{"formula": "Ag₃CuNi₂Sn₂", "sg": "Amm2, orthorhombic", "case": "neutral Va_Cu center, 32-atom supercell, referenced to the pure elements", "xc": "r2SCAN", "remark": "doubtful: it includes the strain energy of another functional's geometry", "defect formation enthalpy ΔHf [eV]": 0.22}
{"formula": "Si₃GeSn₂(100) slab", "sg": "Imm2, orthorhombic", "case": "slab thickness 4.2 Å, H-passivated", "xc": "PBE", "E_surf with the bulk solid and H₂ molecules as reference states [J/m^2]": 0.235}
{"formula": "MgZnSe₂(112̄0) slab", "sg": "R3m, rhombohedral", "case": "6.1 Å thin film", "xc": "PBEsol", "theoretical lowest direct band-gap energy E_dir [eV]": 2.271}
{"formula": "V₂WTi(110) slab", "sg": "Fm3̄m, cubic", "case": "4.3 Å thin film", "xc": "PBEsol", "theoretical band gap [eV]": 0.00}
{"formula": "TaNbS₂Se₂", "sg": "C2/m, monoclinic", "xc": "PBE+D3(BJ)", "volume per atom [Å3/atom]": 20.3}
{"formula": "PtCoO₂ delafossite", "xc": "PBEsol", "lattice constant a [Å]": 2.808, "unit-cell parameter c [Å]": 17.73, "observed": "a = 2.823, c = 17.808 Å (delafossite, hexagonal setting, powder XRD)"}
{"formula": "Mg2PtO4", "sg": "Imma", "case": "neutral Mg vacancy (4-fold site), 28-atom cell", "xc": "LDA", "remark": "doubtful: the moment doesn't fit the electron count, so bands are partly filled on this k-mesh", "theoretical widest band gap in the vicinity of the Fermi level [eV]": 0.763, "theoretical E_LUMO − E_HOMO [eV]": 0.000}
{"formula": "titanium orthosilicate", "sg": "P2/c, monoclinic", "xc": "SevenNet-0 (machine-learned potential)", "GH [GPa]": 83.32, "Young's modulus (Voigt–Reuss–Hill average) [GPa]": 220.2, "ν_VRH": 0.321}